compound, space group, system, theory, remark, result, experimental value
3R-WS2, R3m, "sheet, 3 layers", HSE06@PBE, -, calculated energy gap 1.63 eV, "WS2 (R3m): optical gap = 2.0 eV (nanostructure, 1 layer, 295 K, photoluminescence)"
alpha-Ti2O3, -, "(0001) face, film thickness 9.3 Å", DFT (LDA), -, work function 3.39 eV, "Ti2O3 (R-3c): work function = 3.9 eV (single crystal, (10-12) face, UHV cleaved)"
monoclinic CdHg2Zn2Te5, Cm, "(010) face, film thickness 4.4 Å", DFT (LDA), -, surface energy γ 0.28 J m⁻², -
tetragonal BaRu2P2, I4/mmm, "(101) face, film thickness 11.4 Å", DFT-PBE, -, N(E) within ~0.2 eV of E_F 0.545 states/eV per atom, -
WCu, P4/nmm, -, PET-OMat-S (machine-learned potential), -, atomic volume 14.3 Å³/atom, -
monoclinic Sn2Ge2S3Te, Pm, -, DFT (LDA), -, hole effective mass m_h* harmonically averaged over directions 0.349 m0, -
fcc Co, -, -, DFT (LDA), -, atomic volume 10.2 Å³/atom, volume = 11.13 Å³/atom (diffraction)
hexagonal ZrN, P63/mmc, -, DFT-PBEsol, -, a-axis length 3.171 Å; cell parameter along the c axis 5.640 Å; mass per unit volume 7.117 g/cm³; average nearest-neighbour interatomic distance 2.311 Å; smallest interatomic separation 2.311 Å, "ZrN (fcc, Fm-3m): density = 7.35 g/cm³"
monoclinic LiYO2, P21/c, "(010) surface, 6.1 Å film", DFT-PBEsol, -, electron affinity χ 1.72 eV, -
Ni4AgCuSn2, R-3m, -, WC, -, N(E) within ~0.4 eV of E_F 0.581 states/eV per atom, -
monoclinic AuAg9InSn, Pm, -, DFT (LDA), -, N(E) within ~0.4 eV of E_F 0.286 states/eV per atom, -
tetragonal WCrO6, P4cc, -, DFT (LDA), -, calculated energy gap 0.00 eV, -
B2 PdAl, Pm-3m, "(110) surface, 8.6 Å film", DFT-PBEsol, -, surface energy γ 1.39 J m⁻², -
rhombohedral BiSbSeTe2, R3m, -, GLLB-SC, doubtful: the gap is so narrow that the bands may be inverted, hole effective mass m_h* harmonically averaged over directions 0.099 m0, -
trigonal MgHgZn2O4, P3m1, -, DFT-PBE, -, heat of formation -1.39 eV atom⁻¹, -
Al5PSb3As, Cm, -, PET-OMat-S (machine-learned potential), -, "Voigt–Reuss–Hill shear modulus 33.09 GPa; modulus of elasticity (Hill average) 83.21 GPa; maximum phonon frequency at Γ (simulation cell) 401.4 cm-1; energy of mixing ΔE_mix (reference states: Al5PAs4 and Al5PSb4, both in space group Imm2) 9.829 meV/atom; ν_H 0.257; Vickers hardness H_V from an empirical formula 4.997 GPa", -
rhombohedral Si4CGe3, R3m, "neutral Si monovacancy (site 1 of 4), 32-atom simulation cell", DFT (LDA), -, N(E) within ~0.4 eV of E_F 0.209 states/eV per atom, -
orthorhombic Hf4CN3, Cmmm, -, DFT-r2SCAN, -, calculated energy gap 0.00 eV, -
orthorhombic RuNiGeSi, Pmn21, -, DFT-PBEsol, -, lowest optical phonon frequency at Γ (imaginary shown as negative) 102.0 cm-1, -
beta-Si3N4, -, "neutral N monovacancy (site 1 of 2), 28-atom supercell, Si-rich conditions", DFT-PBE, -, ΔE_f 3.65 eV, -
rhombohedral BiSbTe3, R3m, "isolated sheet, number of layers: 1", r²SCAN+D4, -, hole effective mass m_h* harmonically averaged over directions 0.389 m0, -
orthorhombic TiBe, Imma, -, DFT-PBE, -, mean bond length at the Ti site for 12-fold coordination 2.707 Å, -
orthorhombic Pd2Zn, Pnma, "neutral Pd-on-Zn antisite, 24-atom supercell, Pd-rich conditions", DFT-PBE, -, ΔE_f 0.24 eV, -
monoclinic HfZr3NbN5, Cm, "neutral Zr monovacancy (site 3 of 3), pure-element reservoirs, 30-atom supercell", LAK, doubtful: it includes the strain energy of another functional's geometry, ΔE_f 1.35 eV, -